Computed values

| Formula | Space group | measured | Functional | Average volume per atom [Å³ per atom] |
|---|---|---|---|---|
| SrCa6O(PO4)4 | R-3m | - | r2SCAN | 12.8 |
| PdAl4Si | R-3m | - | r2SCAN | 17.5 |
| Sr3In8Sn3 | Cm | - | r2SCAN+rVV10 | 28.7 |
| Sc2NbN3 | P-3m1 | - | r2SCAN | 11.0 |
| Bi3Sb | R3m | - | r2SCAN+rVV10 | 34.3 |
| NbSn | Pnma | - | r2SCAN | 21.7 |
| Pb2MgTeO6 | C2/m | Pb2MgTeO6 (Fm-3m): volume = 12.72 Å³/atom (diffraction) | r2SCAN+U | 12.8 |
| LaPdGa | Pnma | - | r2SCAN | 21.7 |